Calculated properties

- Pd6ZnSb (space group P4/mmm): r2SCAN imaginary part of the dielectric constant due to interband transitions at 3 eV 13, imaginary part of the dielectric constant due to interband transitions at 5 eV 5.8
- CaSn4Se5 (space group Immm): HSE06 computed E_gap 0.3 eV
- Ba3NS (space group C2/c): r2SCAN+rVV10 shifted to the HSE06 gap n_b(589 nm) 2.36, principal refractive index at 589 nm (24° from a) 2.39, refractive index (589 nm, 32° from c) 2.78
- C14H11ClN2OS (space group P-1): r2SCAN+rVV10 energy spacing of the two uppermost valence bands 0.09 eV
- MnTi4S8 (space group C2/m): r2SCAN zz component of the Mn electric-field-gradient tensor in its principal axis system -2.35 ×10²¹ V/m², η_Q(Mn) 0.08, absolute value of the nuclear quadrupole coupling constant of manganese 18.8 MHz, highest ν_NQR(Mn) 5.62 MHz
- SrPuN2 (space group P6_3/mmc): r2SCAN net magnetic moment μ 1.0 μB per atom
- Y4CuAg3 (space group P4/mmm): r2SCAN ΔE_f -0.3 eV/atom
- Ni4Pd5 (space group Immm): r2SCAN bulk modulus 179 GPa
- lithium fluoride (LiF): r2SCAN shifted to the HSE06 gap n(0) 1.39, high-frequency relative permittivity 1.92, index of refraction at 589 nm 1.39, constringence 140, direct absorption edge (α = 1 μm⁻¹) 11.67 eV, computed energy difference ΔE (absorption onset minus band gap) 0.00 eV [measured: refractive index = 1.39 (at 580 nm), electronic permittivity = 1.92]
- Fe5IrPt2 (space group I4/mmm): r2SCAN cell volume per atom 13 Å3/atom
- TlPbIn2Br6 (space group R3): r2SCAN+rVV10 density of states at the Fermi level with spin-orbit coupling 0.14 per eV per atom
- strontium orthotellurate (Sr3TeO6) (space group P2_1/c): r2SCAN single-crystal elastic constant C11 178 GPa, single-crystal elastic constant C12 97.4 GPa, single-crystal elastic constant C13 67.4 GPa, single-crystal elastic constant C22 182 GPa, single-crystal elastic constant C23 61.1 GPa, single-crystal elastic constant C33 201 GPa
- La4AgZn (space group P4/mmm): r2SCAN density of electronic states at ε_F 0.86 per eV per atom
- LaRh3SiB (space group Cmcm): r2SCAN real dielectric function ε_1(633 nm) 2.6, imaginary part of the dielectric function at 633 nm 20
- KHg2F7 (space group Cmmm): r2SCAN nearest-neighbour Hg–F distance 2.13 Å, nearest-neighbour K–F distance 2.98 Å
- Ta2VRh9 (space group P4/mmm): r2SCAN L* 85, a* coordinate in CIELAB color space 0.00, colour coordinate b* 1, CIELAB chroma C* 1
- RbBaMnO4 (space group Pnma): r2SCAN+U average volume of rubidium atoms by Bader partitioning 23.8 Å³, average volume of barium atoms by Bader partitioning 23.8 Å³, average volume of manganese atoms by Bader partitioning 7.5 Å³, average volume of oxygen atoms by Bader partitioning 16.2 Å³
- Hf2TiNi4Sb4 (space group I-42m): r2SCAN zz component of the Hf electric-field-gradient tensor in its principal axis system -3.62 ×10²¹ V/m², η_Q(Hf) 0.00, absolute value of the nuclear quadrupole coupling constant of hafnium 295 MHz, highest ν_NQR(Hf) 63.1 MHz, zz component of the Ti electric-field-gradient tensor in its principal axis system -0.43 ×10²¹ V/m², η_Q(Ti) 0.00
- Tl3MoBr7 (space group Cm): r2SCAN+U+rVV10 average net Bader charge per Tl atom 0.76 e, average net Bader charge per Mo atom 1.55 e, average net Bader charge per Br atom -0.55 e
- Y4PTe3 (space group Cmmm): r2SCAN+rVV10 imaginary part of the dielectric constant due to interband transitions at 3 eV 5.0, imaginary part of the dielectric constant due to interband transitions at 5 eV 9.5
- NaSn3P3 (space group Pmc21): r2SCAN+rVV10 cell volume per atom 26 Å3/atom
- titanium borate (TiBO3) (space group C2/c): r2SCAN+U electron effective mass 4.20 m₀
- Na2Sc2PaS6 (space group C2/m): r2SCAN ΔE_f -2.0 eV/atom
- ZrAgZn2 (space group Fm-3m): r2SCAN computed E_gap 0.0 eV
- La2IrPd3Ge4 (space group P-4m2): r2SCAN shear modulus 34.3 GPa, Young's modulus of elasticity 94.2 GPa, Poisson's ratio σ 0.37, ρ_calc 9.32 g/cc, inverse volume compressibility 123 GPa, elastic anisotropy index Aᵁ 2.5
- NaZr2AsTe2 (space group R-3m): r2SCAN+rVV10 average volume of sodium atoms by Bader partitioning 9.7 Å³, average volume of zirconium atoms by Bader partitioning 15.1 Å³, average volume of arsenic atoms by Bader partitioning 26.7 Å³, average volume of tellurium atoms by Bader partitioning 41.5 Å³
- Ac3Ga2CrO9 (space group P-3m1): r2SCAN+U electron effective mass 0.99 m₀
- AgZr3S6 (space group R-3): r2SCAN PDOS(E_F) of silver 4d orbitals per eV per atom of Ag 0.048, PDOS(E_F) of zirconium 4d orbitals per eV per atom of Zr 0.76, PDOS(E_F) of sulfur 3p orbitals per eV per atom of S 0.10
- Ti3NiPt2Ga2Al (space group Amm2): r2SCAN Ga 4s PDOS per atom integrated over occupied states 1.2, gallium 4s band centre (filled states only, Fermi level at zero) -7.27 eV, Ga 4p PDOS per atom integrated over occupied states 2.5, gallium 4p band centre (filled states only, Fermi level at zero) -3.58 eV, Al 3p PDOS per atom integrated over occupied states 2.5, aluminum 3p band centre (filled states only, Fermi level at zero) -3.56 eV
- Tl2Po3 (space group C2/c): r2SCAN+rVV10 ΔE_f -0.2 eV/atom
- La2Rh3AgAs4 (space group P-4m2): r2SCAN real dielectric function ε_1(633 nm) 1.2, imaginary part of the dielectric function at 633 nm 10
- TbRu2P2 (space group I4/mmm), 99Ru Mössbauer spectroscopy: r2SCAN chemical isomer shift of Ru relative to ruthenium metal -0.44 mm/s, Ru quadrupole coupling constant 0.03 mm/s, zz component of the Ru electric-field-gradient tensor in its principal axis system 0.43 ×10²¹ V/m², η_Q(Ru) 0.00